{"compound": "Ba2MnSe4", "space_group": "Fmmm", "method": "DFT (PBEsol)", "remark": "not the ground state", "cell volume per atom [Å³ per atom]": 27}
{"compound": "Cs2PbTe2", "space_group": "Ibam", "method": "HSE06 hybrid DFT", "cell volume per atom [Å³ per atom]": 52}
{"compound": "V10SrO15", "space_group": "#64", "lab value": "volume = 10.29 Å³/atom (diffraction)", "method": "MACE-MPA-0 (machine-learned potential)", "remark": "doubtful: it relaxed to a cell whose proportions differ from the given one's by over 8%", "cell volume per atom [Å³ per atom]": 11}
{"compound": "TiNaSe4", "space_group": "#14", "lab value": "volume = 23.86 Å³/atom (diffraction)", "method": "r2SCAN+D3(BJ)", "cell volume per atom [Å³ per atom]": 24}
{"compound": "Al4IrCeGe2", "space_group": "#123", "method": "PET-OMat-S (machine-learned potential)", "cell volume per atom [Å³ per atom]": 19}
{"compound": "WSi2C3", "space_group": "Cmc21", "method": "DFT (PBEsol)", "cell volume per atom [Å³ per atom]": 11}
{"compound": "Nb4W2Mo3", "space_group": "P-3m1", "method": "r2SCAN meta-GGA", "cell volume per atom [Å³ per atom]": 17}
{"compound": "La2Mg", "space_group": "#139", "method": "HSE06 hybrid DFT", "cell volume per atom [Å³ per atom]": 34}